Computed values

When LaY<sub>2</sub>W<sub>2</sub>N<sub>7</sub> (space group Cmc2<sub>1</sub>) is calculated with a learned potential, on a structure that the potential relaxed and DFT didn't, the V<sub>MLIP</sub> (MLIP-relaxed geometry, not DFT-relaxed) is 13.10 Å³/atom, the formation energy from a machine-learning potential on its own relaxed structure without DFT relaxation is -1.161 eV/atom and the MLP-predicted formation energy with respect to competing phases for a structure relaxed by the MLP only, without DFT is 24 meV atom⁻¹. We ran a learned potential, on a structure that the potential relaxed and DFT didn't on CsZr<sub>8</sub>Ga<sub>2</sub>Si<sub>4</sub>As<sub>2</sub> (space group Cmmm) and found that its V<sub>MLIP</sub> (MLIP-relaxed geometry, not DFT-relaxed) is 20.01 Å³/atom, its formation energy from a machine-learning potential on its own relaxed structure without DFT relaxation is -0.914 eV/atom and its MLP-predicted formation energy with respect to competing phases for a structure relaxed by the MLP only, without DFT is 20 meV atom⁻¹. When ScPt<sub>5</sub>Al (space group P4/mmm) is calculated with a learned potential, on a structure that the potential relaxed and DFT didn't, the V<sub>MLIP</sub> (MLIP-relaxed geometry, not DFT-relaxed) is 15.67 Å³/atom, the formation energy from a machine-learning potential on its own relaxed structure without DFT relaxation is -0.871 eV/atom and the MLP-predicted formation energy with respect to competing phases for a structure relaxed by the MLP only, without DFT is 115 meV atom⁻¹. When NaGaGeO<sub>4</sub> (space group R3) is calculated with a learned potential, on a structure that the potential relaxed and DFT didn't, the V<sub>MLIP</sub> (MLIP-relaxed geometry, not DFT-relaxed) is 13.98 Å³/atom, the formation energy from a machine-learning potential on its own relaxed structure without DFT relaxation is -2.138 eV/atom and the MLP-predicted formation energy with respect to competing phases for a structure relaxed by the MLP only, without DFT is 12 meV atom⁻¹. We ran a learned potential, on a structure that the potential relaxed and DFT didn't on TaNi<sub>5</sub>Te<sub>2</sub> (space group I4/mmm) and found that its V<sub>MLIP</sub> (MLIP-relaxed geometry, not DFT-relaxed) is 16.28 Å³/atom, its formation energy from a machine-learning potential on its own relaxed structure without DFT relaxation is -0.209 eV/atom and its MLP-predicted formation energy with respect to competing phases for a structure relaxed by the MLP only, without DFT is 97 meV atom⁻¹. When TlCaN (space group P4/nmm) is calculated with a learned potential, on a structure that the potential relaxed and DFT didn't, the V<sub>MLIP</sub> (MLIP-relaxed geometry, not DFT-relaxed) is 18.66 Å³/atom, the formation energy from a machine-learning potential on its own relaxed structure without DFT relaxation is -0.423 eV/atom and the MLP-predicted formation energy with respect to competing phases for a structure relaxed by the MLP only, without DFT is 94 meV atom⁻¹. When CaNiBi (space group Pnma) is calculated with a learned potential, on a structure that the potential relaxed and DFT didn't, the V<sub>MLIP</sub> (MLIP-relaxed geometry, not DFT-relaxed) is 21.87 Å³/atom, the formation energy from a machine-learning potential on its own relaxed structure without DFT relaxation is -0.521 eV/atom and the MLP-predicted formation energy with respect to competing phases for a structure relaxed by the MLP only, without DFT is 67 meV atom⁻¹. When Ni<sub>5</sub>Be<sub>4</sub>B<sub>2</sub> (space group Immm) is calculated with a learned potential, on a structure that the potential relaxed and DFT didn't, the V<sub>MLIP</sub> (MLIP-relaxed geometry, not DFT-relaxed) is 8.69 Å³/atom, the formation energy from a machine-learning potential on its own relaxed structure without DFT relaxation is -0.216 eV/atom and the MLP-predicted formation energy with respect to competing phases for a structure relaxed by the MLP only, without DFT is 169 meV atom⁻¹. We ran a learned potential, on a structure that the potential relaxed and DFT didn't on KSc<sub>2</sub>Ta<sub>2</sub>N<sub>5</sub> (space group R-3m) and found that its V<sub>MLIP</sub> (MLIP-relaxed geometry, not DFT-relaxed) is 11.85 Å³/atom, its formation energy from a machine-learning potential on its own relaxed structure without DFT relaxation is -1.407 eV/atom and its MLP-predicted formation energy with respect to competing phases for a structure relaxed by the MLP only, without DFT is 113 meV atom⁻¹. When RhPdAuIn₂ (space group Amm2, no. 38) is calculated with a learned potential, on a structure that the potential relaxed and DFT didn't, the V<sub>MLIP</sub> (MLIP-relaxed geometry, not DFT-relaxed) is 16.64 Å³/atom, the formation energy from a machine-learning potential on its own relaxed structure without DFT relaxation is -0.434 eV/atom and the MLP-predicted formation energy with respect to competing phases for a structure relaxed by the MLP only, without DFT is 47 meV atom⁻¹. When RbCo<sub>3</sub>In<sub>4</sub> (space group R-3m) is calculated with a learned potential, on a structure that the potential relaxed and DFT didn't, the V<sub>MLIP</sub> (MLIP-relaxed geometry, not DFT-relaxed) is 22.25 Å³/atom, the formation energy from a machine-learning potential on its own relaxed structure without DFT relaxation is -0.014 eV/atom and the MLP-predicted formation energy with respect to competing phases for a structure relaxed by the MLP only, without DFT is 82 meV atom⁻¹. We ran a learned potential, on a structure that the potential relaxed and DFT didn't on Be<sub>7</sub>C<sub>2</sub>N<sub>2</sub> (space group P-4m2) and found that its V<sub>MLIP</sub> (MLIP-relaxed geometry, not DFT-relaxed) is 6.76 Å³/atom, its formation energy from a machine-learning potential on its own relaxed structure without DFT relaxation is -0.657 eV/atom and its MLP-predicted formation energy with respect to competing phases for a structure relaxed by the MLP only, without DFT is 92 meV atom⁻¹. We ran a learned potential, on a structure that the potential relaxed and DFT didn't on cobalt monoboride (CoB) (space group P2<sub>1</sub>3) and found that its V<sub>MLIP</sub> (MLIP-relaxed geometry, not DFT-relaxed) is 7.85 Å³/atom, its formation energy from a machine-learning potential on its own relaxed structure without DFT relaxation is -0.065 eV/atom and its MLP-predicted formation energy with respect to competing phases for a structure relaxed by the MLP only, without DFT is 294 meV atom⁻¹. When CoB (Pnma) is measured, the volume is 7.86 Å³/atom (diffraction). When HfNb4Hg5N4 (space group P-3m1) is calculated with a learned potential, on a structure that the potential relaxed and DFT didn't, the V<sub>MLIP</sub> (MLIP-relaxed geometry, not DFT-relaxed) is 15.29 Å³/atom, the formation energy from a machine-learning potential on its own relaxed structure without DFT relaxation is -0.731 eV/atom and the MLP-predicted formation energy with respect to competing phases for a structure relaxed by the MLP only, without DFT is 125 meV atom⁻¹. We ran a learned potential, on a structure that the potential relaxed and DFT didn't on Nb<sub>2</sub>BSe<sub>2</sub> (space group P-3m1) and found that its V<sub>MLIP</sub> (MLIP-relaxed geometry, not DFT-relaxed) is 17.53 Å³/atom, its formation energy from a machine-learning potential on its own relaxed structure without DFT relaxation is -0.890 eV/atom and its MLP-predicted formation energy with respect to competing phases for a structure relaxed by the MLP only, without DFT is 74 meV atom⁻¹. When Ca<sub>3</sub>MoTc<sub>4</sub>O<sub>20</sub> (space group C2/c) is calculated with a learned potential, on a structure that the potential relaxed and DFT didn't, the V<sub>MLIP</sub> (MLIP-relaxed geometry, not DFT-relaxed) is 14.35 Å³/atom, the formation energy from a machine-learning potential on its own relaxed structure without DFT relaxation is -1.958 eV/atom and the MLP-predicted formation energy with respect to competing phases for a structure relaxed by the MLP only, without DFT is 46 meV atom⁻¹.